| compound | space group | system | method | remark | result | experimental value |
|---|---|---|---|---|---|---|
| KNaZn2Sb2 | P-3m1 | - | DFT (PBEsol) | - | electron band mass 0.06 m0 | - |
| V2W3C2N3 | P-6m2 | - | DFT-LDA | - | calculated band gap 0.00 eV | - |
| Fe2CoPd3 | P2/m | - | HSE12s | - | calculated band gap 0.00 eV | - |
| V3Mo | Fm-3m | - | LAK | - | mean density of states in a window of roughly ±0.2 eV centred on E_F 1.450 states/eV per atom; mean Fermi velocity ⟨v_F⟩ 4.077 10⁵ m/s | - |
| Na2AgAuTe2 | P-6m2 | - | MACE-MPA-0 (machine-learned potential) | - | C44 4.26 GPa; polycrystalline Poisson's ratio ν (Hill average) 0.361; polycrystalline P-wave velocity 2.627 km s⁻¹; polycrystalline transverse sound velocity 1.225 km s⁻¹; elastic Debye temperature θ_D 135.9 K | - |
| In2AlNAs2 | P3m1 | - | rev-vdW-DF2 | - | formation enthalpy -0.18 eV/atom | - |
| Ti2BN | Cmcm | +1.5% shear strain between [100] and [010] | hybrid DFT (HSE06) | - | mean density of states in a window of roughly ±0.2 eV centred on E_F 0.220 states/eV per atom; strain energy 1.082 meV per atom; tangential stress 2.251 GPa | - |
| Sc3VO6 | R3 | - | BLYP | doubtful: it includes the strain energy of another functional's geometry | ΔE_mix vs. R-3c V2O3 and R-3c Sc2O3 35.03 meV per atom | - |
| Mg2ScPb | P4/mmm | - | DFT (PBEsol) | - | C13 27.10 GPa; C33 91.50 GPa; C44 43.96 GPa; polycrystalline Poisson's ratio ν (Hill average) 0.213; polycrystalline P-wave velocity 4.326 km s⁻¹; polycrystalline transverse sound velocity 2.613 km s⁻¹ | - |
| Sc9NiPd2 | Immm | - | DFT (r2SCAN) | - | mean density of states in a window of roughly ±0.4 eV centred on E_F 0.971 states/eV per atom; highest phonon frequency at q = 0 for the cell used in the calculation 245.7 cm-1; ΔE_mix vs. Immm Sc3Ni and Immm Sc3Pd 4.328 meV per atom | - |
| CuAl | Cmme | - | DFT (r2SCAN) | - | volume 13.2 A^3/atom | CuAl (C2/m): volume 14.03 Å³/atom (diffraction) |
| Mg4SO3 | Amm2 | - | DFT (PBEsol) | - | electron band mass 0.31 m0 | - |